Calculated properties

| crystal | symmetry | case | theory | remark | result | measured |
|---|---|---|---|---|---|---|
| NbTa2C2 | R-3m | - | DFT (r2SCAN) | - | formation enthalpy -0.69 eV per atom | - |
| MoSc6O12 | R-3 | - | r2SCANh | - | calculated E_gap 3.67 eV | - |
| Ca2AsI | R-3m | - | DFT (r2SCAN) | - | atomic volume 31.0 Å³/atom | volume = 31.10 Å³/atom (diffraction) |
| Ga2Ni2La3 | Pbcm | - | DFT (r2SCAN) | - | magnetization M 0.00 μB per atom | - |
| Sr4Mg4HgCo3P8O32 | P1 | - | r2SCANh | the magnetic order is undecided | magnetization M 0.06 μB per atom | - |
| Ag32TaSc31 | Im-3m | - | DFT-PBEsol | - | shear modulus G 31 GPa; Young's modulus 84 GPa | - |
| Mo2NbO6 | P42nm | (110)-oriented surface | r2SCAN+U+rVV10 | - | E_surf 1.18 J m-2 | - |
| Pt3NbTa2 | Pmma | (101)-oriented surface | DFT (r2SCAN) | - | work function 4.63 eV | - |
| PtBrCl | R-3m | (21-31) surface | r2SCAN+rVV10 | perhaps lowered by a distortion | E_surf 0.16 J m-2 | - |
| Y2Ba2O5 | C2/m | interstitial F | the study of a defect (r2SCAN, against HSE06's band edges) | - | defect formation enthalpy at mid-gap EF under the growth conditions most favourable to the defect 0.44 eV; fluorine interstitial defect formation energy relative to the pure element, with the Fermi level at midgap -3.63 eV | - |
| Pt2Y3 | R-3 | - | r2SCAN+rVV10 | - | atomic volume 24.1 Å³/atom | - |
| Cu2Ni4Sr3P6 | Immm | (010)-oriented surface, NM calculation | DFT (r2SCAN) | - | work function 1.56 eV | - |
| ZrZnN2 | Pna21 | (011)-oriented surface | DFT (r2SCAN) | may be polar | E_surf 1.72 J m-2 | - |
| PdNiTe | Pnma | (210)-oriented surface | DFT (r2SCAN) | - | adsorption energy of the undissociated H2O molecule with the r²SCAN meta-GGA -0.32 eV | - |
| Sr2PtZn3 | Cm | (20-1) surface | RPBE | - | DFT-RPBE adsorption energy E_ads of C 3.32 eV | - |
| Ca2RuO4 | Pbca | (001) surface | DFT (r2SCAN) | - | E_surf 0.83 J m-2 | - |
| Ga7AlP8 | F-43m | Mg on Al's site | the study of a defect (r2SCAN, against HSE06's band edges) | - | defect formation enthalpy at mid-gap EF under the growth conditions most favourable to the defect 0.51 eV; defect formation energy at mid-gap on the lowest-energy site under the most favorable growth conditions 0.51 eV | - |
| Zr5N2 | C2/c | (301) surface | DFT (r2SCAN) | - | work function 3.02 eV | - |
| HfCa6O8 | Fm-3m | Na dopant on a Ca site | the study of a defect (r2SCAN, against HSE06's band edges, with one trapped carrier's self-interaction removed) | - | defect formation enthalpy at mid-gap EF under the growth conditions most favourable to the defect -0.43 eV | - |
| GaZn2AgS4 | I-42m | - | an optimally tuned hybrid (PBE-based) | - | tuned short-range exact-exchange admixture 29.0 %; spread of the Wannier function used for tuning 2.05 Å² | - |
| Ni5ZrO10B2 | Pmc21 | (120)-oriented surface | r2SCAN+U | - | ionization potential (IP) 4.70 eV | - |
| TiGeSb | P4/nmm | (001)-oriented surface | DFT (r2SCAN) | - | adsorption energy of the undissociated H2O molecule with the r²SCAN meta-GGA -0.14 eV | - |
| Al2ZnO4 spinel | - | - | an optimally tuned hybrid with spin-orbit coupling | - | calculated E_gap 7.53 eV | - |
| L12 Rh3Ta | Pm-3m | - | DFT-PBEsol | - | compression modulus 294 GPa | - |